Computed values

Within rev-vdW-DF2, SrCaSCl2 in P2/m is found to have a V/N of 27.5 Å^3/atom.
SiO<sub>2</sub> in P6<sub>3</sub>22, #182 (-1.6% uniaxial strain along [0001]) was studied in rigid-ion Morse (force field) (remark: doubtful), where its V/N equals 16.9 Å^3/atom. Experiment gives unstrained SiO2 (P3121) a volume of 12.56 Å³/atom (diffraction).
Within r²SCAN, GaZnAu<sub>6</sub> in Cmmm, #65 (+0.75% shear strain between [010] and [100]) is found to have a theoretical bandgap energy of 0.00 eV.
Within GGA-PBEsol, BeO in P4<sub>2</sub>/mnm, #136 is found to have a V/N of 7.2 Å^3/atom. Experimentally, BeO (P42/mnm) has a volume of 6.97 Å³/atom (diffraction).
Co3Ru in P-6m2 was studied in r²SCAN, where its theoretical bandgap energy equals 0.00 eV.
In<sub>2</sub>Au<sub>2</sub>Sb in P-3m1, #164 (+2% biaxial strain in the (0001) plane) was studied in vdW-DF3-opt1, where its density of electronic states g(E) within roughly 0.2 eV on either side of the Fermi level equals 0.427 states/eV per atom.
ZrTe3Se in Ama2 was studied in r²SCAN, where its V/N equals 30.8 Å^3/atom.
Within r²SCAN, Al<sub>3</sub>Ga<sub>2</sub>P<sub>5</sub> in R3m, #160 (+3.6% uniaxial strain along [11-20]) is found to have an orientationally averaged effective hole mass (harmonic average) of 0.316 m0, an E<sub>strained</sub> − E<sub>unstrained</sub> of 10.87 meV per atom and an axial stress under uniaxial loading (tensile positive) of 4.725 GPa.
Within GGA-PBEsol, TiZr<sub>3</sub>O<sub>8</sub> in P-43m, #215 (-2.4% biaxial strain in the (001) plane) is found to have a V/N of 10.5 Å^3/atom.
In<sub>2</sub>Se<sub>3</sub> in R-3m, #166 (on the lattice of In2S3) was studied in r2SCAN+D3(BJ), where its density of electronic states g(E) within roughly 0.2 eV on either side of the Fermi level equals 0.090 states/eV per atom.
CdZn<sub>3</sub>Mg<sub>4</sub>Se<sub>8</sub> in C2, #5 (+4.5% uniaxial strain along [001], other dimensions held) was studied in r²SCAN, where its orientationally averaged effective hole mass (harmonic average) equals 0.461 m0, its E<sub>strained</sub> − E<sub>unstrained</sub> equals 12.90 meV per atom and its axial stress under uniaxial loading (tensile positive) equals 3.650 GPa.
Within MACE-MPA-0 (machine-learned potential), In<sub>2</sub>Mg in I4/mmm, #139 (+1.5% uniaxial strain along [110]) (remark: without LO-TO splitting) is found to have a highest optical phonon frequency at Γ of 172 cm^-1.
Within rVV10, C<sub>12</sub>H<sub>14</sub>N<sub>4</sub>O<sub>6</sub>Zn in P-1, #2 (at 1 GPa) (remark: without LO-TO splitting) is found to have a highest optical phonon frequency at Γ of 3269 cm^-1.
LaRhPtSi2 in P4/nmm was studied in HSE03, where its density of electronic states g(E) within roughly 0.2 eV on either side of the Fermi level equals 0.304 states/eV per atom.
Within GAM, Ge<sub>7</sub>Se<sub>6</sub>Te in C2/m, #12 is found to have an orientationally averaged effective hole mass (harmonic average) of 0.116 m0.
InSb<sub>4</sub>S<sub>7</sub> in P-3m1, #164 was studied in HSE06, where its theoretical bandgap energy equals 0.00 eV.
Within PBEsol+SOC, VLa<sub>2</sub>MgO<sub>6</sub> in R-3, #148 is found to have a density of electronic states g(E) within roughly 0.2 eV on either side of the Fermi level of 0.454 states/eV per atom, a max. atomic spin moment m<sub>s</sub> of 0.913 μB and a largest absolute orbital contribution to an atom's magnetic moment of 0.022 μB.
Al<sub>3</sub>Ga<sub>5</sub>Se<sub>5</sub>S<sub>3</sub> in P3m1, #156 (at 3 GPa) was studied in LDA, where its orientationally averaged effective hole mass (harmonic average) equals 0.347 m0.
Within optPBE-vdW, Ni<sub>5</sub>Co<sub>3</sub>Mn<sub>2</sub> in P4/mmm, #123 is found to have a net magnetization of 1.10 Bohr magnetons per atom.
Within r2SCAN+SOC, Nb2GaC in R-3m (on the lattice of V2GaC) is found to have a density of electronic states g(E) within roughly 0.2 eV on either side of the Fermi level of 0.350 states/eV per atom and an average electron speed at the Fermi level of 6.234 10⁵ m/s.
Bi<sub>2</sub>O<sub>2</sub>Se in I4/mmm, #139 was studied in LAK, where its orientationally averaged effective hole mass (harmonic average) equals 0.563 m0. Experimentally, it has a hole mass of 2.41 m_e (single crystal, longitudinal, ARPES).
Within HSE06, Sn<sub>5</sub>CoU in P4/mmm, #123 is found to have a density of electronic states g(E) within roughly 0.2 eV on either side of the Fermi level of 0.439 states/eV per atom, a degree of spin polarisation around E<sub>F</sub> of 26.65 % and a max. atomic spin moment m<sub>s</sub> of 2.185 μB.
C<sub>14</sub>H<sub>16</sub>Ag<sub>2</sub>N<sub>6</sub>O<sub>8</sub> in P-1, #2 (at 2 GPa) was studied in PET-OMAD-S+D3(BJ) (machine-learned potential) (remark: without LO-TO splitting), where its highest optical phonon frequency at Γ equals 3134 cm^-1.
Within r2SCAN+rVV10, MoTiS<sub>2</sub>Te<sub>2</sub> in P-6m2, #187 is found to have a Voigt–Reuss–Hill shear modulus of 22.41 GPa, a VRH Young's modulus of 56.85 GPa, an elastic stiffness constant C<sub>11</sub> of 126.5 GPa, an elastic stiffness constant C<sub>12</sub> of 42.65 GPa, an elastic stiffness constant C<sub>13</sub> of 17.12 GPa and an elastic stiffness constant C<sub>33</sub> of 37.08 GPa.